Calculations on TiO₂ [P6₄22] ((0001) biaxial strain, ε = -3%) with LDA yield a m_h* (harmonic average over directions) of 1.738 mₑ, a ΔE vs. the undeformed cell of 7.067 meV per atom and a mean in-plane stress σ_∥ (positive = tensile) of -1.970 GPa. In the lab, unstrained TiO2 (anatase, I41/amd) shows a hole mass of 0.8 m_e (298 K).

Calculations on TaLuO₄ [P-4m2] with PBEsol (remark: without LO-TO splitting) yield a maximum zone-center phonon frequency (no LO-TO splitting) of 672 1/cm.

With PBEsol+U, we obtain for FeSbI [Pmn2₁] a computed smallest direct gap of 0.501 eV.

Calculations on Al₃Ga₃P₄As₂ [Pmm2] with LDA yield an average volume per atom of 21 A^3/atom.

With PBEsol, we obtain for NbLiO₃ [C2/c] a ΔH_f of -2.6 eV per atom. Experimentally, NbLiO3 (rhombohedral, R3c) has a formation enthalpy of -1342 kJ/mol, or -2.782 eV/atom (powder, 298 K, oxide melt solution calorimetry with thermochemical cycle).

With revPBE+D3(BJ), we obtain for paraelectric CsH₂PO₄ ((001) biaxial strain, ε = -1.5%) (remark: doubtful) a m_h* (harmonic average over directions) of 5.896 mₑ.

Calculations on willemite-II Si₃N₄ (biaxially strained by +1% in the (111) plane, cell otherwise fixed) with HSE06@PBE yield a computed band gap of 5.4 eV. In experiments on unstrained Si3N4 (amorphous), the band gap is 5.0 eV (stoichiometric).

With HSE06, we obtain for TaScO₄ [P-4m2] (P = 4.5 GPa) a computed smallest direct gap of 4.466 eV.

With PBEsol, we obtain for EuSn3 [Pm-3m] (remark: not the ground state) a net spin moment of 1.7 μ_B/atom.

With PET-MAD-S 1.6 (machine-learned potential), we obtain for Hg2Mg3S4Se [R3m] a bulk elastic modulus of 54 GPa.

Calculations on GaInCu₂O₄ [P2/m] (-3% uniaxial strain parallel to [100]) with PET-MAD-S 1.6 (machine-learned potential) yield a lowest optical phonon frequency at Γ (imaginary shown as negative) of 46.16 1/cm.

Calculations on ZrO₂ [P4₂/nmc] with PBEsol yield a C33 of 311.5 GPa, a C44 of 34.14 GPa, a ν_VRH of 0.322, a polycrystalline longitudinal sound velocity of 6.904 km s⁻¹, a transverse elastic wave velocity in the polycrystal of 3.535 km s⁻¹ and an elastic-constant Debye temperature T_D of 528.6 K. Experiment gives it a Poisson's ratio of 0.32 (tetragonal, ceramic). Experiment gives ZrO2 (phase not stated) a longitudinal speed of sound of 7020 m/s (ceramic, sample density 5.70 g/cm3) and a transverse speed of sound of 3660 m/s (ceramic, sample density 5.70 g/cm3).

With GW (G0W0@PBE), we obtain for AlGaS₃ [Cc] ((001) biaxial strain, ε = +1.5%) a computed smallest direct gap of 3.661 eV.

Calculations on Al₂Zr₅C₃ [R-3m] with SevenNet-l3i5 (machine-learned potential) (remark: without LO-TO splitting) yield a maximum zone-center phonon frequency (no LO-TO splitting) of 594 1/cm.

Calculations on rock-salt VN [Fm-3m] with PBE yield a C44 of 123.9 GPa, a ν_VRH of 0.286, a polycrystalline longitudinal sound velocity of 9.239 km s⁻¹, a transverse elastic wave velocity in the polycrystal of 5.062 km s⁻¹ and an elastic-constant Debye temperature T_D of 815.5 K. In experiments on it, the Debye temperature is 420 K (B1, calorimetric, computed per mole of metal atoms, not per mole of all atoms, low-temperature specific heat). In experiments on VN (Fm-3m), the Poisson's ratio is 0.256 (film, VRH average of measured elastic constants). In experiments on VN (cubic, Fm-3m), the C44 is 138 GPa (epitaxial single-crystal film on MgO(001), 1.2 um thick, SAW velocity directional variation).

Calculations on Mo₆W [Fmmm] ((001) biaxial strain, ε = +2.25%) with EAM (force field) yield a ΔE vs. the undeformed cell of 21.45 meV per atom and a mean in-plane stress σ_∥ (positive = tensile) of 9.325 GPa.